| compound | space group | system | lab value | functional | remark | volume [Å³ per atom] |
|---|---|---|---|---|---|---|
| Pb₅HgS₆ | C2/m | -1.6% equibiaxial strain in (001) | - | PET-MAD-S 1.6 (machine-learned potential) | - | 26 |
| chalcopyrite cadmium germanium diphosphide | I4̄2d | - | volume 22.15 Å³/atom (diffraction) | HSE06 | - | 22 |
| V5Ga2C3 | R-3m | - | - | SG4 | - | 11 |
| Pt₂Cu₄Al | R3m | - | - | PET-OMat-S (machine-learned potential) | - | 14 |
| C4H8CuN2O4 | P21/c | at 6 GPa | C4H8CuN2O4 (P21/c) at ambient pressure: volume 8.43 Å³/atom (298 K, diffraction) | r2SCAN+D3(BJ) | - | 7 |
| ordered GeSe₀.₂₅Te₀.₇₅ | Cm | -1.2% equibiaxial strain in (001) | - | PET-OMAD-S (machine-learned potential) | - | 25 |
| Al₅P₂AsSb₂ | I4̄m2 | - | - | PET-OMAD-S+D3(BJ) (machine-learned potential) | - | 23 |
| TiMnAu₄Zn₂ | P4/mmm | - | - | r²SCAN | - | 16 |
| ordered Hf₀.₇₅Zr₀.₂₅O₂ | P4̄2m | - | - | PBEsol | - | 11 |
| UFe2Si2 | I4/mmm | - | - | TM | doubtful | 14 |
| Hf₂V₃Cu | R3̄m | - | - | MACE-MPA-0 (machine-learned potential) | - | 16 |
| In4PSb3 | R3m | - | - | PBEsol | - | 32 |